crystal; space group; case; method; remark; result; expt.
ZrSnO4; #30; -; LDA; -; hole effective mass (harmonic mean over directions) 2.287 m₀; -
TiTaSi4; #22; (010) biaxial strain, ε = -1%; PBEsol; -; cell volume per atom 13.9 A^3/atom; -
Ru2Cu3; #166; (0001) biaxial strain, ε = -1%; CHGNet 0.3.0 (machine-learned potential); -; cell volume per atom 12.8 A^3/atom; -
HfZr2NbO8; #166; under an applied pressure of 7.5 GPa; PBE; doubtful; N(E) within ~0.4 eV of EF 0.313 states/eV per atom; -
WMoN2; #156; -; PW91; -; N(E) within ~0.2 eV of EF 0.619 states/eV per atom; -
AlBP2; #156; -; LDA; doubtful: it includes the strain energy of another functional's geometry; formation energy from the elements -0.03 eV/atom; -
Pb5HgS3Te3; #156; -; PET-MAD-S 1.6 (machine-learned potential); -; cell volume per atom 38.7 A^3/atom; -
FeCoPdNi; Pmmm; -1.5% uniaxial strain along [010]; EAM (force field); -; cell volume per atom 12.3 A^3/atom; -
CuAl5; #59; under an applied pressure of 1.5 GPa; LDA; -; N(E) within ~0.4 eV of EF 0.391 states/eV per atom; -
magnesium silicon arsenide; #33; in the MgSiP2 lattice; PBEsol; -; "average nearest-neighbor distance ⟨dNN⟩ 2.336 Å; avg. NN distance at the As site (4 neighbors) 2.398 Å"; -
rhombohedral Sb; R-3m; -1.5% uniaxial strain along [1-100]; SevenNet-l3i5 (machine-learned potential); -; minimum optical phonon frequency ω_min at the Γ point (imaginary modes negative) 94.91 cm⁻¹; -
tetragonal perovskite potassium niobate; -; [110] axis strained uniaxially by -0.75%; r2SCAN; -; "strain-induced change in total energy 0.594 meV/atom; uniaxial normal stress (compression negative) -1.967 GPa"; -
TiSi2O6; #21; [010] axis strained uniaxially by -2.4%; r2SCAN; -; cell volume per atom 15.5 A^3/atom; -
ZrVC2; #123; (001) biaxial strain, ε = +3%; PBE; -; calculated Eg 0.00 eV; -
Sr2Cr3O8; #12; -; r2SCAN; -; largest local magnetic moment (spin contribution) 2.260 Bohr magnetons; -
Cs2NaBr3; #164; in the Cs2NaCl3 lattice; PBEsol; -; calculated Eg 4.23 eV; -
K2Ge2Cl3Br3; #115; in the Rb2Ge2Cl3Br3 lattice; PBEsol; -; "average nearest-neighbor distance ⟨dNN⟩ 2.849 Å; avg. NN distance at the K site (12 neighbors) 3.757 Å"; -
InGaPAs; Pmm2; -; PBEsol; -; cell volume per atom 24.0 A^3/atom; -
NaO4I; #88; [110] axis strained uniaxially by -2.4%; LDA; -; "cell parameter along the c axis 11.43 Å; volumetric mass density 4.668 g/cc; average nearest-neighbor distance ⟨dNN⟩ 1.877 Å; d_min(I–first shell) 1.779 Å; largest I–ligand distance in the first coordination shell 1.785 Å; mean transverse strain ε_trans 0.725 %"; unstrained NaO4I (scheelite type, I41/a): a = 5.337, c = 11.947 Å (single crystal, X-ray diffraction), density 4.174 g/cm³ (single crystal, X-ray density, X-ray diffraction)
trigonal lithium hexafluorozirconate; -; (0001) biaxial strain, ε = -1%; SCAN; doubtful; hole effective mass (harmonic mean over directions) 4.097 m₀; -
silver(I) fluoride; #194; -; PBE; -; cell volume per atom 19.0 A^3/atom; AgF (Fm-3m): volume 14.89 Å³/atom (diffraction)
TiPtSe4; #10; under an applied pressure of 4 GPa; LDA; -; cell volume per atom 19.3 A^3/atom; -
In2TeN; #166; -; SevenNet-0 (machine-learned potential); -; formation energy from the elements 0.28 eV/atom; -
BiSb; R3m; -; LDA; -; minimum optical phonon frequency ω_min at the Γ point (imaginary modes negative) 76.69 cm⁻¹; -
Cu2In2S3Se; #5; [010] axis strained uniaxially by +1%; r2SCAN; -; cell volume per atom 22.0 A^3/atom; -
Ga3P2Sb; #119; -; PBEsol; -; calculated minimum direct band gap 0.436 eV; Ga3P2Sb (alloy, F-43m): band gap 1.7 eV (film, spectroscopic ellipsometry)
potassium bromide; #194; -; WC; -; calculated minimum direct band gap 4.285 eV; KBr (Fm-3m): band gap 7.4 eV
Ti2GaB; #194; -; PBE; -; N(E) within ~0.2 eV of EF 0.656 states/eV per atom; -
TiNb2CN2; #107; -; PBE; -; "lattice parameter a 3.111 Å; cell parameter along the c axis 13.16 Å; volumetric mass density 7.136 g/cc; average nearest-neighbor distance ⟨dNN⟩ 2.154 Å"; -
wurtzite SiGe; #186; [1-100] axis strained uniaxially by -2.25%; PET-MAD-S 1.6 (machine-learned potential); -; "strain-induced change in total energy 4.601 meV/atom; uniaxial normal stress (compression negative) -3.031 GPa"; -
CuZnSSe; #156; (10-10) biaxial strain, ε = -1%; SevenNet-l3i5 (machine-learned potential); -; "strain-induced change in total energy 1.108 meV/atom; average in-plane stress (σxx + σyy)/2 (tensile > 0) -0.854 GPa"; -
MnFePtNi5; #71; -; PBEsol; -; "lattice parameter a 5.064 Å; cell parameter along the b axis 5.065 Å; cell parameter along the c axis 7.140 Å; volumetric mass density 10.87 g/cc; average nearest-neighbor distance ⟨dNN⟩ 2.528 Å; d_min(Ni–first shell) 2.528 Å"; -